Simulation summary

Calculations on orthorhombic Na$_{2}$AuTl in Cmcm (ISPIN = 1) with DFT-r2SCAN yield a density of 7.45 g/cc, a cohesive energy (E$_{coh}$) of 2.12 eV/atom and a DOS at the Fermi level of 0.40 per eV per atom.
Calculations on filled skutterudite SrFe$_{4}$Sb$_{12}$ with DFT-r2SCAN yield an E$_{form}$ of -0.1 eV/atom.
With DFT-PBE, we obtain for SrNi5As3 in Cmcm an elastic shear modulus of 49 GPa and a Young's modulus E of 129 GPa.
Calculations on CdPd3S4 in Pm-3n with DFT-r2SCAN yield a magnetic moment per atom of 0.0 μB per atom.
With DFT-HSE06, we obtain for rhombohedral LaAgSI$_{2}$ in R$\bar{3}$m a calculated direct gap E$_{g}$^dir of 3.36 eV.
With PBEsol+U+V (U and V by linear response), we obtain for Li2SrOs2O7 in I4/mmm (element: Os) a maximum local magnetic moment (PBEsol+U+V) of 1.14 μB.
With DFT-r2SCAN, we obtain for Sn2AsP in P4/mmm (no spin) an E$_{form}$ of 0.0 eV/atom.
Calculations on Fe2O(AsO4) in P21/c with r2SCAN+U yield a magnetic moment per atom of 0.0 μB per atom.
Calculations on ZnMnO2 in I-42d with r2SCAN+U yield a density of 5.05 g/cc and an energy relative to the most stable decomposition products of 15 meV per atom.
Calculations on orthorhombic Cs$_{7}$Co$_{2}$O$_{6}$(O$_{2}$)$_{2}$ in Fmmm with r2SCAN+U yield an average volume per atom of 23 Å³ per atom.
With DFT-HSE06, we obtain for CH3BF2 in P21/m a calculated direct gap E$_{g}$^dir of 9.05 eV.
With DFT-r2SCAN, we obtain for KCrF3 in Pm-3m a density of 3.48 g/cc, an energy relative to the most stable decomposition products of 85 meV per atom, a cohesive energy (E$_{coh}$) of 4.25 eV/atom and a DOS at the Fermi level of 0.19 per eV per atom.
Calculations on CrNbI6 in P-31m with r2SCAN+rVV10 yield a magnetic moment per atom of 0.6 μB per atom.
With DFT-r2SCAN, we obtain for hexagonal KBe$_{4}$SbO$_{7}$ in P6$_{3}$mc a magnetic moment per atom of 0.0 μB per atom.
With DFT-r2SCAN, we obtain for trigonal LiSn$_{2}$Te$_{3}$ in P$\bar{3}$m1 a magnetic moment per atom of 0.0 μB per atom.
With DFT-PBEsol, we obtain for orthorhombic CaLu$_{2}$O$_{4}$ in Cmcm an average volume per atom of 13 Å³ per atom. In the lab, CaLu2O4 (Pnma) shows a volume of 13.29 Å³/atom (diffraction).
With DFT-HSE06, we obtain for tetragonal CdThV$_{2}$O$_{8}$ in I$\bar{4}$m2 a calculated E$_{g}$ of 4.6 eV.
Calculations on triclinic Ra$_{9}$Pr$_{4}$W$_{11}$O$_{48}$ in P1 with DFT-r2SCAN yield a density of 7.31 g/cc and an energy relative to the most stable decomposition products of 13 meV per atom.
With DFT-HSE06, we obtain for Sr2NiTeO6 in I4/m a calculated direct gap E$_{g}$^dir of 3.69 eV. Experimentally, Sr2NiTeO6 (C2/m) has a band gap of 3.97 eV (powder, diffuse reflectance).
With HSEsol, we obtain for monoclinic YCuSe$_{2}$ in P2$_{1}$/c an E$_{form}$ of -1.5 eV/atom.
With r2SCANh, we obtain for TlInS2-II in R-3m a calculated E$_{g}$ of 1.4 eV. Measurements on TlInS2 (layered, C2/c) find a band gap of 2.28 eV (fundamental absorption edge).
Calculations on rhombohedral Ca$_{3}$AgOsO$_{6}$ in R$\bar{3}$c with DFT-r2SCAN yield an average volume per atom of 13 Å³ per atom.
With DFT-r2SCAN, we obtain for TaNbCN in R3m an elastic shear modulus of 169.7 GPa and a Young's modulus E of 431 GPa.
Calculations on triclinic Tl$_{2}$SiSe$_{3}$ in P$\bar{1}$ with r2SCAN+rVV10 yield an E$_{form}$ of -0.5 eV/atom.